cubic Eu$_{3}$S$_{4}$ in I$\bar{4}$3d, no. 220 | HSE06+D3 | lattice parameter along the a axis: 8.412 Å [lab value: a = 8.527 Å (diffraction)]
chalcopyrite CuAlSe$_{2}$ | r2SCAN | lattice parameter along the a axis: 5.590 Å | unit cell dimension c: 11.039 Å [lab value: a = 5.617, c = 10.92 Å (chalcopyrite, 298 K)]
rock salt TaN | vdW-DF3-opt2 | lattice parameter along the a axis: 4.397 Å [lab value: a = 4.323 Å (cubic, combustion-synthesized powder)]
pseudowollastonite-type SrSiO$_{3}$ | B3LYP | lattice parameter along the a axis: 12.461 Å | unit-cell parameter b: 7.223 Å | unit cell dimension c: 10.976 Å | unit-cell angle β: 111.59 ° [lab value: a = 12.305, b = 7.129, c = 10.861 Å (single crystal, single-crystal diffraction, on the paper's own axes)]
monoclinic TaCl$_{4}$ in C2/m, no. 12 | optB88-vdW | lattice parameter along the a axis: 11.778 Å | unit-cell parameter b: 6.801 Å | unit cell dimension c: 8.199 Å | unit-cell angle β: 131.78 ° [lab value: a = 11.898, b = 6.775, c = 8.145 Å (diffraction cell quoted from ICSD 402406, on the paper's own axes)]
Ni2TiIn in Fm-3m | PBE | lattice parameter along the a axis: 6.128 Å [lab value: a = 6.099 Å (Cu2MnAl type)]
spinel MgCr$_{2}$O$_{4}$ | r2SCAN+D3 | lattice parameter along the a axis: 8.308 Å [lab value: a = 8.333 Å (picrochromite, spinel, 299 K, X-ray diffraction)]
szomolnokite (FeSO4·H2O) in C2/c | r2SCAN | lattice parameter along the a axis: 6.981 Å | unit-cell parameter b: 7.641 Å | unit cell dimension c: 7.601 Å | unit-cell angle β: 115.93 ° [lab value: a = 7.086, b = 7.554, c = 7.78 Å (monoclinic kieserite type (alpha), single crystal, 293 K, C2/c setting, single-crystal XRD, on the paper's own axes)]